With r2SCAN+D4, we obtain for ZrNCl (R-3m) a density of 4.45 g/cm³ and an energy above competing phases of -189 meV/atom. With DFT-PBE, we obtain for WBeB (P6₃/mmc) a density of 12.06 g/cm³, an energy above competing phases of 34 meV/atom, a cohesive energy of 6.41 eV/atom and a states at Fermi level of 0.27 per eV per atom. With DFT-HSE06, we obtain for NaAsS₂ (P2₁/c) a computed band gap of 2.1 eV. In the lab, NaAsS2 (P21/c) shows a band gap of 2.23 eV. With DFT-r2SCAN, we obtain for Tl2PbTe2 (R-3m) a volume of 36 Å³/atom. With DFT-PBE, we obtain for cesium hydroxide (Cmc2₁) a computed least direct gap of 3.58 eV. Calculations on Sc4UN5 (I4/mmm) with DFT-r2SCAN yield an energy of formation of -2.0 eV/atom. With DFT-HSE06, we obtain for Cs2LiLaBi2 (Ibam) a computed band gap of 1.2 eV. Calculations on TiWFe₂B₂ (P6̄2m) with DFT-r2SCAN yield a shear modulus of 182.5 GPa and a Young's modulus of 441 GPa. Calculations on Li₂LuYO₄ (P1̄) with DFT-HSE06 yield a net moment of 0.0 μB/atom. Calculations on hexagonal tungsten disilicide (P6₂22) with DFT-r2SCAN yield a volume of 13 Å³/atom. Measurements on WSi2 (I4/mmm) find a volume of 13.48 Å³/atom (diffraction). With r2SCAN+rVV10, we obtain for LaAgZnAs₂ (P3m1) a net moment of 0.0 μB/atom. With DFT-r2SCAN, we obtain for CsEuNb₂O₇ (Pmm2) a density of 5.65 g/cm³, an energy above competing phases of 52 meV/atom, a cohesive energy of 6.15 eV/atom and a states at Fermi level of 0.12 per eV per atom.